Simulation summary

| crystal | space group | system | functional | remark | result | expt. |
|---|---|---|---|---|---|---|
| ordered In$_{0.5}$Al$_{0.5}$Sb | P-4m2 | under 2 GPa | r2SCAN+D3(BJ) | - | theoretical smallest direct gap 1.359 eV | - |
| ordered Ga$_{0.5}$Al$_{0.5}$P | P-4m2 | +1% (001) biaxial strain, out-of-plane dimension fixed | revPBE | - | electron effective mass 0.19 electron masses | - |
| ordered Ge$_{0.5}$Si$_{0.5}$O$_2$ | Cmmm | ε_[001] = -2%, uniaxial | DFT (PBEsol) | - | longest distance from O to its first shell of neighbours 1.940 Å; mean transverse strain 0.666 % | - |
| HfZrN2 | P-3m1 | P-3m1 order with 12% unlike pairs | MS2 | doubtful: it includes the strain energy of another functional's geometry | energy relative to the P3m1 order 1.419 meV/atom | - |
| Al$_2$CoNi | P4/mmm | - | DFT (PBE) | - | lattice constant a 2.892 Å; lattice constant c 5.691 Å; density 5.987 g/cm³; mean distance to the nearest neighbour 2.484 Å; shortest distance from Al to its first shell of neighbours 2.476 Å; longest distance from Al to its first shell of neighbours 2.897 Å | - |
| CaO$_6$PbTi$_2$ | Imm2 | - | DFT (LDA) | - | theoretical smallest direct gap 1.979 eV | - |
| Ba2FeVO6 | Pmm2 | - | DFT (PBEsol) | - | volume 12.2 Å³ per atom | - |
| Hg$_3$Sn | C2/m | - | DFT (PBEsol) | without LO-TO splitting | highest zone-center phonon 133 cm⁻¹ | - |
| O$_4$SnTe | Cmmm | - | DFT (PBEsol) | - | volume 13.3 Å³ per atom | - |
| Li2TaNbO6 | I4mm | +0.75% biaxial strain in the (001) plane | DFT (PBEsol) | - | energy relative to the unstrained cell 1.243 meV/atom; mean in-plane stress, positive in tension 2.179 GPa | - |
| Ba$_3$O$_9$Sn$_2$Zr | P-3m1 | - | DFT (PBEsol) | - | bulk modulus 156 GPa | - |
| Ba2CuTeO6 | I4/mmm | - | SevenNet-0 (machine-learned potential) | - | bulk modulus 97 GPa | - |
| Li5Cl4Br | I4/mmm | - | PBE+D3(BJ) | - | electron effective mass 0.38 electron masses | - |
| ordered Ga$_{0.4}$Al$_{0.6}$P$_{0.4}$As$_{0.6}$ | R3m | ε_[1-100] = +1%, uniaxial | DFT (PBEsol) | - | hole mass (harmonic mean over directions) 0.218 m_e; energy relative to the unstrained cell 0.747 meV/atom; uniaxial stress, positive in tension 1.153 GPa | - |
| L12 Pd$_3$Ti | - | - | DFT (PBEsol) | - | volume 14.5 Å³ per atom | volume = 13.94 Å³/atom (diffraction) |
| CrO$_4$V | P-42$_1$m | biaxial ε$_∥$ = +2.4%, (100) plane | PBEsol+U | - | magnetic moment 0.50 μB per atom | - |
| cubic antiperovskite Ca$_3$NP | - | - | DFT (PBEsol) | - | density 2.694 g/cm³; mean distance to the nearest neighbour 2.528 Å; lattice constant a 4.670 Å; mean distance from the P site to its 12 nearest neighbours 3.302 Å | a = 4.73 Å (diffraction) |
| alpha-Br$_3$CsPb | - | +2% (111) biaxial strain, out-of-plane dimension fixed | WC | - | theoretical band gap 1.77 eV | - |
| ordered Sn$_{0.25}$Ge$_{0.25}$Si$_{0.5}$Se$_2$ | Imm2 | - | r2SCAN+D3(BJ) | doubtful: it includes the strain energy of another functional's geometry | formation energy -0.08 eV per atom | - |
| MgZnO2 | Cm | +3% uniaxial strain along [001] | PW91 | - | electron effective mass 0.26 electron masses | - |
| Fe$_3$MnPd$_2$Pt$_2$ | P4mm | ε_[001] = -3.6%, uniaxial | DFT (PBE) | - | volume 14.1 Å³ per atom | - |
| SnTe2 | Fd-3m | +3% biaxial strain in the (001) plane, other dimensions held | PET-MAD-S 1.6 (machine-learned potential) | - | energy relative to the unstrained cell 10.22 meV/atom; mean in-plane stress, positive in tension 1.517 GPa | - |
| C$_8$Si$_7$Ta | R3m | - | PET-MAD-S 1.6 (machine-learned potential) | - | elastic constant C44 120.9 GPa | - |
| cubic LaGeAlTiO$_6$ | F$\bar{4}$3m | - | DFT (r2SCAN) | - | density 5.724 g/cm³; mean distance to the nearest neighbour 2.047 Å; lattice constant a 7.627 Å; mean distance from the Ge site to its 12 nearest neighbours 2.697 Å | - |